DFT-LDA predicts that MnAuSe4 (P2/m) (spin spiral with a rotation angle of 120°) has a magnetic moment per atom of 0.00 μB per atom.
SevenNet-0 (machine-learned potential) gives Fe3PdPtNi7 (Pmmm) a cell volume per atom of 11.8 Å³ per atom.
GLLB-SC gives As2Se3 (C2/m) (remark: doubtful) a harmonic mean of the directional hole effective masses of 0.525 m_e.
DFT-LDA predicts that C14H12O8S4 (P-1) (pressurized to 4.5 GPa) has a harmonic mean of the directional hole effective masses of 2.584 m_e.
PET-OMat-S (machine-learned potential) gives ZnSc2GeN4 (I-42m) an isotropic shear modulus μ (Hill approximation) of 53.13 GPa, an aggregate Young's modulus Y (VRH) of 141.4 GPa, an elastic constant C11 of 183.9 GPa, an elastic constant C12 of 119.1 GPa, an elastic constant C13 of 112.3 GPa and an elastic constant C33 of 195.2 GPa.
SevenNet-l3i5 (machine-learned potential) predicts that ScTi2Fe3 (P4/mmm) has a compression modulus of 150 GPa.
DFT (PBEsol) gives AgPd4Sn (F-43m) a Poisson's ratio (Hill) of 0.392, an aggregate compressional wave velocity VP of 4.215 km s⁻¹, a polycrystalline transverse sound velocity of 1.776 km s⁻¹ and a θD from the mean sound velocity of 233.7 K.
SevenNet-l3i5 (machine-learned potential) gives MnPtGe (P63/mmc) a cell volume per atom of 15.3 Å³ per atom.
r2SCAN meta-GGA gives TiPdAu (I4mm) (uniaxially strained by -1% along [110]) a cell volume per atom of 15.9 Å³ per atom.
DFT-LDA gives Ti2FeN (R-3m) a near-Fermi-level density of states (DOS, window half-width ≈ 0.2 eV) of 0.588 states/eV per atom, a Fermi velocity averaged over the Fermi surface of 2.730 10⁵ m/s, a DOS spin polarization near EF of 11.59 % and a largest local spin magnetic moment μ_spin of 0.258 μB.
HSE06 hybrid DFT predicts that Ni5Mn2Sb (I4/mmm) (remark: doubtful: the run may have ended in a false, metastable or unconverged electronic or spin state) has a near-Fermi-level density of states (DOS, window half-width ≈ 0.2 eV) of 0.357 states/eV per atom and a DOS spin polarization near EF of -43.28 %.
AM05 gives VSi (P213) a formation energy from the elements of -0.56 eV/atom.
PET-OMat-S (machine-learned potential) predicts that ScCoTiSi2 (C2/m) (+3% biaxial strain in the (100) plane) has a strain energy Es of 20.16 meV atom⁻¹ and a ⟨σ∥⟩ (tension positive) of 6.851 GPa.
DFT-LDA gives Ni5Sn (Cmmm) ((001) plane strained biaxially by +3%) a computed bandgap of 0.00 eV.
MGGAC predicts that YSCl (Pmmn) has a computed minimum direct energy gap of 3.777 eV.
DFT (PBEsol) gives U2Ni2In (P4/mbm) ((001) plane strained biaxially by +2.4%) a cell length a of 7.628 Å, a c of 3.150 Å, a ρ of 12.84 g/cm3, an avg. NN distance rNN of 2.766 Å, a min. U–1NN distance of 2.705 Å and a maximum first-shell U–neighbour separation r_max of 2.773 Å. Experimentally, unstrained U2Ni2In (P4/mbm) has a = 7.374 Å (X-ray diffraction).